Simulation summary

- otavite (CdCO$_3$) (space group R-3c): B3LYP mean atomic volume 12 Å³ per atom; vs experiment: volume = 11.39 Å³/atom (diffraction)
- spinel LiTi$_2$O$_4$ (space group Fd-3m): vdW-DF3-opt2 mean atomic volume 10 Å³ per atom; vs experiment: volume = 10.55 Å³/atom (diffraction)